First-principles data

V2WGe6 (C222) was studied in DFT (LDA), where its calculated bandgap equals 0.00 eV.
Al4PAs3 (P3m1) was studied in SCAN+rVV10, where its calculated bandgap equals 1.97 eV.
A (100)-oriented surface of Sr2ScO3F (P4/nmm) (d_slab = 8.0 Å) was studied in SOGGA, where its calculated bandgap equals 3.23 eV. When bulk Sr2ScO3F (K2MgF4-type layered perovskite, I4/mmm) is measured, the band gap is 5.38 eV (powder, diffuse reflectance spectroscopy).
Within HISS, a (010)-oriented surface of Cd4HgS4Te (Cm) (d_slab = 8.4 Å) is found to have a calculated bandgap of 2.63 eV.
Within DFT-PBEsol, a (101)-oriented surface of Ra2TeH2 (I4/mmm) (d_slab = 8.5 Å) is found to have a calculated bandgap of 1.82 eV.
Within DFT-PBEsol, the (110) surface of YAu4Sn (P4/mmm) (10.3 Å film) is found to have a calculated bandgap of 0.00 eV.
The (110) surface of Ca3Pd2Ag (P4/mmm) (5.0 Å film) was studied in DFT-HSE06, where its calculated bandgap equals 0.00 eV.
Within DFT-HSE06, Au4InSn2 (Pbam) is found to have a calculated bandgap of 0.00 eV.